First-principles data

Task: estimate the AM05 result for the (110) facet of zinc blende SiGe (H-capped slab of thickness 5.9 Å).
Answer: theoretical lowest direct bandgap 1.591 eV

Q: What does PBEsol give for the (100) facet of chalcostibite copper antimony disulfide (6.0 Å thick layer)?
A: The theoretical lowest direct bandgap is 0.329 eV.
Experimentally, bulk CuSbS2 (Pnma) has a smallest direct gap of 1.45 eV (powder, diffuse reflectance).

Q: What does RPBE give for the (110) facet of xenotime-type scandium phosphate (7.0 Å thick layer)?
A: The theoretical lowest direct bandgap is 4.128 eV.

Q: What does HSE06@PBE give for a freestanding sheet of In5GaSe6 in Cm, no. 8 (1-layer-thick film)?
A: The theoretical lowest direct bandgap is 2.426 eV.

Task: estimate the HSE06@PBE result for the (11-20) facet of SnGeSTe in R3m, no. 160 (4.2 Å thick layer).
Answer: theoretical lowest direct bandgap 1.860 eV

Task: estimate the HSE06@PBE result for the (110) facet of anatase hafnium oxide (4.2 Å thick layer).
Answer: theoretical lowest direct bandgap 4.522 eV
Experimentally, bulk HfO2 (phase not stated) has a smallest direct gap of 5.9 eV.

Task: estimate the PBE result for the (110) surface of zinc-blende ZnS in F-43m (15.1 Å film).
Answer: theoretical lowest direct bandgap 2.372 eV
In experiments on bulk ZnS (sphalerite, F-43m), the band gap is 3.6 eV (at Γ).

Q: What does LDA give for the (110) facet of thortveitite (scandium disilicate) in C2/m, no. 12 (10.1 Å thick layer)?
A: The theoretical lowest direct bandgap is 4.218 eV.

Task: estimate the rSCAN result for the (110) facet of tetragonal lithium metaborate (4.5 Å thick layer).
Answer: theoretical lowest direct bandgap 6.131 eV
In the lab, bulk LiBO2 (P21/c) shows an optical gap of 7.56 eV (vacuum-UV transmission cutoff).

Q: What does PBE give for the (110) surface of Sc2GaAlN4 in P4/mmm (10.8 Å film)?
A: The theoretical lowest direct bandgap is 0.430 eV.

Task: estimate the HSE06@PBE result for the (0001) facet of yttrium oxide in R-3c, no. 167 (5.1 Å thick layer).
Answer: theoretical lowest direct bandgap 3.853 eV
In experiments on bulk Y2O3 (Ia-3), the band gap is 5.6 eV (approximate value).

Q: What does GLLB-SC give for a freestanding sheet of HfSSe in C2/m, no. 12 (2L)?
A: The theoretical lowest direct bandgap is 1.319 eV.

Task: estimate the PBE0@PBE result for the (100) facet of body-centered tetragonal zinc oxide (5.6 Å thick layer).
Answer: theoretical lowest direct bandgap 4.050 eV
As measured, bulk ZnO (P63mc) has a band gap of 3.2 eV (bulk).

Task: estimate the PBE0@PBE result for corundum-type gallium oxide.
Answer: theoretical lowest direct bandgap 4.857 eV
Experiment gives Ga2O3 (R-3c) a smallest direct gap of 5.3 eV (α (corundum)).

Q: What does PBEsol give for the (100) facet of In2AlN3 in Cmc21, no. 36 (5.1 Å thick layer)?
A: The theoretical lowest direct bandgap is 0.393 eV.

Task: estimate the HSE06@PBE result for the (11-20) surface of Sn2PbSeTe2 in P3m1 (4.4 Å film).
Answer: theoretical lowest direct bandgap 1.445 eV